Computed values

* Sc₂Zr₂Cu [I4/mmm]: DFT (PBEsol) phonon-limited resistivity at 300 K 81.5 μΩ cm
* InGaN2 [R3m]: PBE0-1/3 theoretical band gap 2.55 eV; vs experimental value: In0.5Ga0.5N (alloy, wurtzite, P63mc): band gap 1.75 eV (film, 295 K, optical absorption)
* YbNi₄Zn [F4̄3m]: DFT (PBEsol) (remark: without LO-TO splitting) top optical phonon 353 cm-1
* Sn₄S₂SeTe [Cm]: r2SCAN meta-GGA energy of formation -0.36 eV/atom
* GdLaON [P2/m]: HSE06 hybrid DFT energy of formation -2.21 eV/atom
* Ti₃NbC₂N₂ [Pmm2]: rVV10 net moment 0.08 μB/atom
* CsRbHCl [R3m]: DFT (PBEsol) volume 33.4 Å³/atom
* FePt₂Ni [P4/mmm], uniaxial strain ε = -2.25% along [001]: EAM (force field) (remark: without LO-TO splitting) top optical phonon 243 cm-1
* Mn₃Mo [Immm]: DFT (PBEsol) net moment 0.82 μB/atom
* Mg₂ZnCdSe₄ [Cm], biaxially strained by +2% in the (010) plane: r2SCAN meta-GGA energy relative to the unstrained cell 5.867 meV/atom, mean in-plane stress, positive in tension 1.802 GPa
* La₄NiPt₃Si₄ [C2]: MACE-MPA-0 (machine-learned potential) transverse speed of sound in a polycrystal 1.885 km/s, elastic Debye temperature 224.7 K
* Zn2CdHgS3Se [Amm2], +2.25% biaxial strain in the (100) plane: PET-OMat-S (machine-learned potential) (remark: without LO-TO splitting) top optical phonon 269 cm-1
* SrMgGa₃ [I4̄m2]: HSE12 volume 22.2 Å³/atom
* Zn₃HgS₄ [P4̄3m]: DFT (PBEsol) highest zone-centre vibration of the computed cell 314.8 cm⁻¹
* Hf2RhCu3 [P4mm]: r2SCAN-L volume 15.4 Å³/atom
* Li₂LaScTe₄ [P2/m], at the lattice parameters of Li₂LaYTe₄: HSE06 hybrid DFT theoretical band gap 1.62 eV
* titanite-type CaGe₂O₅ [C2/c]: rigid-ion Morse (force field) volume 11.8 Å³/atom; vs experimental value: CaGe2O5 (P1): volume 11.28 Å³/atom (diffraction)
* La₂GeMoO₈ [I4̄], biaxially strained by +0.8% in the (001) plane: SevenNet-0 (machine-learned potential) volume 14.1 Å³/atom
* MnFe₂Co₃ [P2/m]: TASK net moment 2.32 μB/atom
* molybdenum trioxide-II, biaxially strained by +1.5% in the (001) plane: rVV10 volume 13.0 Å³/atom; vs experimental value: unstrained MoO3 (Pnma): volume 12.68 Å³/atom (diffraction)
* MoRu₂Ni [P6̄m2], pressure: 1.5 GPa: HSE06 hybrid DFT density of states within about 0.2 eV of the Fermi level 0.935 states/eV per atom, mean Fermi velocity 3.767 10⁵ m/s
* monocalcium aluminate [P2₁/m], biaxially strained by +1.6% in the (001) plane: rigid-ion Morse (force field) energy relative to the unstrained cell 6.184 meV/atom, mean in-plane stress, positive in tension 5.934 GPa
* BaNiSO [Cmcm]: PBEsol+DMFT theoretical band gap 1.97 eV
* ZrCu₆Al [P4/mmm]: WC theoretical band gap 0.00 eV